First-principles data

formula & space group & case & experiment & functional & remark & result \\
\hline
Pt3S4Te2 & C2/m & neutral Te vacancy, 27-atom cell, from the pure elements & - & PET-MAD-S 1.6 (machine-learned potential) & doubtful: it includes the strain energy of another functional's geometry & E_f 1.80 eV \\
NbTaAlScO8 & Cm, monoclinic & - & - & r²SCAN & - & calculated energy band gap 3.78 eV \\
W2CoNi & C2/m & (010) surface, 5.5 Å film & - & GGA-PBEsol & - & total magnetic moment per atom 0.15 μ_B/atom \\
La4Si2Sb & I-42d & Ga substituting for Si, 1 in 8 & - & r²SCAN & - & lattice parameter along the a axis 9.508 angstrom; c 9.443 angstrom; average distance from the dopant site to its 8 nearest neighbors 3.287 angstrom; relative variation of the volume per atom 0.357 % \\
NbTa3K4O12 & Im-3m, cubic & neutral oxygen vacancy defect (Vac_O) (next to 1 Nb and 1 Ta), 40 atoms per supercell & - & r2SCAN+rVV10 & doubtful: the moment doesn't fit the electron count, so bands are partly filled on this k-mesh & net spin magnetic moment per cell 1.314 μ_B; maximum site-projected spin moment 0.155 μ_B \\
ZnScLa2 & P4mm, tetragonal & - & - & SevenNet-l3i5 (machine-learned potential) & - & formation energy per atom -0.18 eV per atom \\
Co3PdSiGe3 & Cm, monoclinic & (010) slab, t_film = 7.1 Å & - & WC & - & average DOS within approximately ±0.2 eV of the Fermi level 0.701 states/eV per atom \\
NaLa2RuO6 & P21/c & Mg substituting for Na, 1 in 4 & - & PET-OMat-S (machine-learned potential) & not the ground state & substitution energy E_sub -2.02 eV \\
Mn2CaNAs & Cmcm, orthorhombic & neutral calcium self-interstitial (Ca_i), 30 atoms per supercell & - & r²SCAN & - & net spin magnetic moment per cell 0.001 μ_B; maximum site-projected spin moment 3.354 μ_B \\
CoTlF6 & R-3, rhombohedral & lead dopant on a thallium site (Pb_Tl), substituted fraction x = 1/4 & - & WC & doubtful: the run may have ended in a false, metastable or unconverged electronic or spin state & average DOS within approximately ±0.4 eV of the Fermi level 0.369 states/eV per atom; spin polarization near the Fermi level -83.32 %; net spin magnetic moment per cell 10.99 μ_B; maximum site-projected spin moment 2.899 μ_B \\
Y2RhSi3 & P63/mmc & - & a = 8.131, c = 7.893 Å (AlB2-derived hexagonal, powder X-ray diffraction) & r²SCAN & - & lattice parameter along the a axis 8.139 angstrom; c 7.965 angstrom \\
BiZrY & P4/nmm, tetragonal & (100) slab, t_film = 6.5 Å & - & r²SCAN & - & surface formation energy 1.26 J/m2 \\
ordered GeTe0.5S1.5 & C2, monoclinic & - & - & r2SCAN-L & - & formation energy per atom -0.29 eV per atom \\
YGeS & I4/mmm, tetragonal & indium dopant on a germanium site (In_Ge), substituted fraction x = 1/10 & - & r²SCAN & - & average DOS within approximately ±0.4 eV of the Fermi level 0.331 states/eV per atom \\
CoTa8 & I4/mmm, tetragonal & - & - & HISS & - & calculated energy band gap 0.00 eV \\
neodymium tritelluride (NdTe3) & Cmcm, orthorhombic & two-dimensional structure, layer number N = 1 & - & LDA+U & doubtful & work function φ 5.30 eV \\